HSE06 run on La₄Ti₃O₁₂ (R3̄), biaxial ε∥ = -1%, (112̄0) plane finished: calculated bandgap = 4.46 eV; vs observed: La4Ti3O12 (R-3): optical gap 3.9 eV (at an unstated temperature, from a diffuse-reflectance Tauc plot, on a powder)
LDA run on C₁₂H₁₀Cl₂ZnN₂O₄ (P1̄) finished: calculated smallest valence-to-conduction band gap at the same k-point = 2.422 eV
SCAN run on Ba2P2O5 (P4/mmm), on the lattice of Ba2V2O5 finished: calculated bandgap = 0.00 eV
PBEsol run on Nb₄ReMo (Cmmm), at 1.5 GPa finished: atomic volume = 16.4 Å^3/atom